compound	space group	system	functional	K<sub>0</sub> [GPa]	experiment
InN<sub>4</sub>Sc<sub>2</sub>Y	P4/mmm	-	GGA-PBE	173	-
CsI<sub>3</sub>Pb	Pm-3m	-	DFT-LDA	20	CsI3Pb (Pnma): bulk modulus = 14 GPa (powder, synchrotron XRD in a diamond anvil cell)
BaHf<sub>2</sub>O<sub>6</sub>Sr	P4/mmm	-	r²SCAN	178	-
cubic HfO<sub>3</sub>Sr	Pm-3m	-	GGA-PBEsol	176	-
As<sub>3</sub>In<sub>4</sub>P	P-43m	-	GGA-PBE	51	-
Y2Sc3InN6	C2/m	-	GGA-PBE	174	-
rock-salt LaP	Fm-3m	-	GGA-PBE	74	bulk modulus = 67 GPa
S<sub>8</sub>Sn<sub>2</sub>TiV	C2/m	-	MACE-MPA-0 (machine-learned potential)	43	-
wurtzite BP	-	-	GGA-PBE	162	BP (zincblende, F-43m): bulk modulus = 170 GPa
alpha-Ge	-	P = 8 GPa	GGA-PBEsol	105	Ge (Fd-3m) at ambient pressure: bulk modulus = 75.2 GPa (single crystal, 298 K, from single-crystal stiffnesses)
BInP<sub>2</sub>	R3m	-	r²SCAN	89	-
CdSSeZn	Pmm2	-	Stillinger-Weber (force field)	69	-
NbO<sub>6</sub>Pb<sub>2</sub>Ru	P4/mmm	-	SevenNet-l3i5 (machine-learned potential)	162	-
Al<sub>2</sub>In	I4/mmm	-	PET-OMAD-S (machine-learned potential)	57	-
NiAs-type BeSe	-	-	r²SCAN	93	BeSe (zinc blende (B3), F-43m): bulk modulus = 92.2 GPa (powder, 300 K)
AuCo<sub>3</sub>	Pm-3m	-	GGA-PBEsol	213	-